Simulation summary

compound  space group  case  theory  remark  magnetic moment [μB/atom]  observed
Ge4Ni2VZr  P4mm  -  r²SCAN  -  0.21  -
CuFe3Ni3  R3m  -  r²SCAN  -  1.49  -
BaO9V4  Pmmn  -  r²SCAN  -  0.29  -
CoTa  P4/mmm  -  HLE17  not the ground state  0.93  -
CaCoO8S2  C2/m  [100] axis strained uniaxially by -0.5%  HSE  -  0.25  -
Heusler Co2SnTi  Fm-3m  -1.5% (110) biaxial strain  rSCAN  -  0.50  unstrained Co2SnTi (L2_1 Heusler, Fm-3m): saturation moment per atom = 0.4925 μB (5 K, SQUID magnetometry)
CrSn  P212121  -  TM  -  0.00  -
CFe2SnV  P4/mmm  -  r2SCAN+SOC  not the ground state  0.94  -
TiFePd2  I4/mmm  -  HSE  -  0.75  -
HfVS3Te  P3m1  -3% biaxial strain in the (0001) plane  GGA-PBEsol  -  0.17  -
CuTe2V  P21/m  -  HSE  -  0.50  -
CoFeTaTi  F-43m  -2% (001) biaxial strain  GGA-PBEsol  -  0.39  -
La3CeCu2O8  Amm2  at 2 GPa  BEEF-vdW  -  0.01  -
AuSb2U  P4/nmm  +1% (001) biaxial strain  SOGGA  -  0.00  unstrained AuSb2U (P4/nmm): saturation moment per atom = 0.2 μB (1.9 K, spontaneous magnetization)
CoRu2Sb  Fm-3m  biaxially strained by +3% in the (111) plane, cell otherwise fixed  v2-sregTM  -  0.52  -
Ca3O7V2  I4/mmm  -  HSE  -  0.17  -